Computed values

phonons alone in r2SCAN, at 300 K run on ZrCu4Si2 (P42/mnm) finished: r2SCAN electron mean free path at 300 K = 8.6 nm
r²SCAN run on beta-zinc molybdenum oxide finished: formation energy = -1.99 eV/atom; vs lab value: ZnMoO4 (P-1): formation enthalpy = -1139.7 kJ/mol
r²SCAN run on Ga2Fe5Mn5 (C2/m, no. 12) finished: calculated bandgap = 0.00 eV
r²SCAN run on Mn2VB4 (Immm, no. 71) finished: net magnetization = 0.65 Bohr magnetons per atom
r²SCAN run on MnP-type nickel monosilicide (Pnma, no. 62) finished: spin polarization of the current (negative for minority spin) = 0.00 %, minimum plasma energy ħω_p over all directions = 5.01 eV, intraband plasma frequency maximised over crystal directions = 5.71 eV, ρλ product = 12.8 10⁻¹⁶ Ω m², ρ × λ (best axis) = 10.8 10⁻¹⁶ Ω m², highest ρλ among the transport axes = 14.9 10⁻¹⁶ Ω m²
r2SCAN+U run on VMg3O4 (Pm-3m, no. 221) finished: average volume per atom = 9.6 A^3/atom
r2SCAN+rVV10 run on ZnAl2Te4 (I-4) finished: lattice contribution to the thermal conductivity along a at 300 K (Boltzmann transport, r2SCAN functional) = 6.11 W/(m·K), phonon thermal conductivity along b at 300 K from r²SCAN Boltzmann transport calculations = 6.11 W/(m·K), lattice contribution to the c-axis thermal conductivity at 300 K from Boltzmann transport theory at the r2SCAN level = 6.53 W/(m·K), thermal-conductivity-weighted median phonon mean free path at 300 K from r2SCAN BTE calculations = 94.5 nm, direction-averaged phonon thermal conductivity of the isotopically pure crystal at 300 K from the Boltzmann transport equation with r2SCAN = 6.46 W/(m·K), four-phonon scattering rate of heat-carrying phonons normalized to their total rate at 300 K (Boltzmann equation, r2SCAN functional) = 8.0 %
r2SCAN+rVV10 run on AlBiSeCl4(103) surface (I-4, no. 82) finished: surface energy σ = 0.21 J/m2
an optimally tuned hybrid with spin-orbit coupling run on PbCa3S4 (Pmmm, no. 47) finished: calculated bandgap = 2.41 eV
r²SCAN run on BiLa3Se6 (Cmc2_1, no. 36) finished: shear elastic modulus = 20 GPa, E-modulus = 52 GPa
r2SCAN+rVV10 with the gap of HSE06, with independent particles run on InNaK2As2 (Ibam, no. 72) finished: largest principal static electronic refractive index n(0) = 2.79, E0 (Wemple-DiDomenico model) = 3.6 eV
r²SCAN run on MgZr3Co8 (R3m) finished: ratio of the two largest principal plasma energies (smaller/larger) = 1, solar absorptance αs (flat surface) = 38 %, T_vis (daylight, 200 nm thick film) = 0.00 %, plasmonic quality factor −ε1/ε2 at 555 nm = 0.04, reflectance (555 nm) = 57 %, reflectance contrast between polarisations at 555 nm = 0 points
r2SCAN+D4 run on Sb2Se (P-3m1, no. 164) finished: hyperbolic bandwidth = 0.00 eV, chroma √(a*² + b*²) = 2, CIE L* = 82, colour coordinate a* = -1, b* component in CIE L*a*b* color space = -2, solar absorptance αs (flat surface) = 44 %
r²SCAN run on HgAg2SiTe2Se2(100) surface (C2, no. 5) (remark: may be polar) finished: surface energy σ = 0.50 J/m2
HSE06 run on Ba5In4Te4S7 (Imm2) finished: calculated bandgap = 2.05 eV; vs lab value: band gap = 2.13 eV (optical absorption edge)
r2SCAN, harmonic run on Cu2HgSnTe3S (Cm) finished: one-dimensional root-mean-square displacement of copper at 298 K from r2SCAN = 0.1431 angstrom
r²SCAN run on LuSe2 (C2/m, no. 12) finished: net magnetization = 0.00 Bohr magnetons per atom
r2SCAN+rVV10 run on OsAg6Cl12 (R-3, no. 148) finished: bulk modulus B0 = 36 GPa
HSE06+D3 run on GaAl2P3 (Cc) finished: formation energy = -0.62 eV/atom
PBEsol run on δ-tungsten mononitride finished: formation energy = -0.28 eV/atom; vs lab value: formation enthalpy = -24.5 kJ/mol (δ, WC-type, 298 K)
r2SCANh run on Gd2Zr2O7 (Fd-3m) finished: net magnetization = 0.00 Bohr magnetons per atom
r2SCAN+rVV10 run on ordered Ga0.75Al0.25P(102) surface (I-42m, no. 121) finished: ionization potential (IP) = 5.68 eV
r²SCAN run on BaGe (barium monogermanide) (Cmcm, no. 63) finished: ratio of the two largest principal plasma energies (smaller/larger) = 0.69, solar absorptance αs (flat surface) = 60 %, T_vis (daylight, 10 nm thick film) = 33 %, plasmonic quality factor −ε1/ε2 at 633 nm = 0.00, reflectance (633 nm) = 40 %, reflectance contrast between polarisations at 633 nm = 8 points
r²SCAN run on Mo2CuTmO8 (I-4, no. 82) finished: crystal density = 6.55 g/cc, energy relative to the most stable decomposition products = 33 meV/atom